Simulation summary

## HfRh (space group Pm-3m)
PBE results
lattice parameter a: 3.271 Å
measured: a = 3.227 Å (experimental value quoted from Pearson's Handbook)

## dwornikite (NiSO4·H2O)
r2SCAN+rVV10 results
volume: 9 Å³/atom
measured: volume 9.50 Å³/atom (diffraction)

## TiBa2Ge2O8 (space group Cmm2, no. 35)
r2SCAN+D3 results
static dielectric constant κ: 20

## Cd2SrSb2 (space group P-3m1, no. 164), on the r2SCAN+rVV10 structure
QSGW results
calculated minimum direct energy gap: 0.86 eV

## α-Mo3Bi2O12
revPBE results
remark: of the electrons alone, at long wavelengths
index of refraction: 1.83
double refraction: 0.103

## defect stannite In2HgTe4
HSE06 results
G (polycrystalline average): 14.3 GPa
E (polycrystalline average): 35.9 GPa
aggregate Poisson's ratio: 0.258
C11: 38.0 GPa
C12: 23.3 GPa
C13: 16.5 GPa
measured: C11 43.1 GPa (defect stannite, single crystal, 77 K, ultrasonic), C12 25.4 GPa (defect stannite, single crystal, 77 K, ultrasonic), C13 21.8 GPa (defect stannite, single crystal, 77 K, ultrasonic)

## CuSO4·5H2O (space group P-1)
BLYP results
volume: 10 Å³/atom
measured: volume 8.55 Å³/atom (295 K, diffraction)

## Cr2ZnO4 (space group Fd-3m, no. 227), on the r2SCAN structure
HSE06 results
remark: on the structure from r²SCAN
optical dielectric constant: 4.36